Formula & Space group & System & Method & Remark & Calculated minimum vertical band gap [eV] & measured \\
\hline
lanthanum arsenide (LaAs) & Fm-3m, no. 225 & on the lattice of LaSb & DFT (PBE) & doubtful: the gap is so narrow that the bands may be crossed or inverted & 0.501 & - \\
Zn2SiO4 & I-42d & - & AM05 & - & 2.854 & Zn2SiO4 (willemite, R-3): band gap 5.4 eV \\
ordered Ge0.3Si0.7 & Imm2, no. 44 & at 4 GPa & GFN1-xTB (tight binding) & - & 0.214 & - \\
ScAsSe2Te & - & atomically thin sheet, on the lattice of ScSbSe2Te & hybrid DFT (HSE06) & - & 0.594 & - \\
Ge2SiP3 & - & sheet, +4.5% biaxial strain in its plane & HSE06@PBE & - & 1.947 & - \\
ordered Hf0.25Ti0.75O2 & P2/m, no. 10 & -1% biaxial strain in the (001) plane & DFT (PBEsol) & - & 2.038 & - \\
sodium barium lutetium selenide (Na3BaLuSe4) & P-43m, no. 215 & +1.5% uniaxial strain along [001], other dimensions held & HSE06@PBE & - & 3.374 & - \\
InAl6P5As2 & Imm2, no. 44 & - & HSEsol & - & 1.830 & - \\
Cu2O & Pn-3m & +1.2% biaxial strain in the (111) plane & DFT (PBEsol) & - & 0.507 & unstrained Cu2O (Pn-3m): band gap 2.17 eV (0 K, direct) \\
InPS4 & I-4, no. 82 & - & GW (G0W0 from PBE) & - & 3.775 & band gap 3.44 eV \\
wurtzite aluminum nitride & P63mc, no. 186 & - & PW91 & - & 4.375 & band gap 6.02 eV (wurtzite, 298 K) \\
Ti2SnGeO8 & Cmm2 & on the lattice of Hf2SnGeO8 & DFT (PBEsol) & - & 1.402 & - \\
ordered Sn0.5Ge0.5S0.5Se0.5 & Pm, no. 6 & - & HSE06@PBE & - & 1.257 & - \\
zinc-blende gallium nitride & F-43m, no. 216 & - & PBE0 & - & 3.326 & band gap 3.23 eV (zincblende, 298 K) \\
LaAgSe2 & P212121 & - & DFT (r2SCAN) & - & 1.995 & - \\
PbZrO3 & Amm2 & - & HSE06@PBE & - & 3.950 & - \\